BiMn2Cl (space group P3m1, #156) (P = 6 GPa) was studied in DFT (PBE), where its volume equals 18.6 Å³/atom.
Within DFT (PBE), CdSr2GeO5 (space group Pmm2, #25) is found to have a volume of 15.9 Å³/atom.
Within DFT (PBE), Pd3FeSrC (space group Pnma, #62) is found to have a volume of 16.4 Å³/atom.
Experimentally, HfN (Fm-3m) has a volume of 11.53 Å³/atom (diffraction). B3 HfN was studied in DFT (PBEsol), where its volume equals 14.4 Å³/atom.
Within SevenNet-l3i5+D3(BJ) (machine-learned potential), KH2PO3Te (space group Cm) is found to have a volume of 16.2 Å³/atom.
Experiment gives unstrained GeO2 (P3221) a volume of 13.53 Å³/atom (diffraction). α-quartz GeO2 (space group P3221, #154) ((0001) plane strained biaxially by +1%) was studied in DFT (PBEsol), where its volume equals 13.8 Å³/atom.
TaNb3VN5 (space group R3m) was studied in DFT (PBEsol), where its volume equals 10.1 Å³/atom.
Mn2BaAs2 (space group I4/mmm, #139) was studied in MACE-MPA-0 (machine-learned potential) (remark: not the ground state), where its volume equals 20.5 Å³/atom.
Within rigid-ion Morse (force field), Mg3Zn5O8 (space group Imm2) (+1.5% biaxial strain in the (010) plane) is found to have a volume of 12.5 Å³/atom.
Within DFT (PBE), NiCoFe2 (space group P4/mmm, #123) is found to have a volume of 11.6 Å³/atom.
Within PET-MAD-S 1.6 (machine-learned potential), In4Cu (space group C2/m, #12) (P = 3 GPa) is found to have a volume of 21.4 Å³/atom.
In the lab, unstrained Pt3Fe (Pm-3m) shows a volume of 14.42 Å³/atom (diffraction). Pt3Fe (space group P4/mmm) (+0.8% uniaxial strain along [100]) was studied in PET-OMat-S (machine-learned potential), where its volume equals 14.9 Å³/atom.
MoRuGeSi3 (space group P4mm, #99) was studied in DFT-LDA, where its volume equals 13.3 Å³/atom.
In2Ga3As5 (space group R3m) was studied in AM05, where its volume equals 25.0 Å³/atom.
Within DFT (PBE), Co2CS (space group Pmn21, #31) ((010) plane strained biaxially by -1.5%) is found to have a volume of 10.9 Å³/atom.
Measurements on CdS (F-43m) find a volume of 24.81 Å³/atom (diffraction). Within MACE-MPA-0 (machine-learned potential), rock-salt CdS is found to have a volume of 20.9 Å³/atom.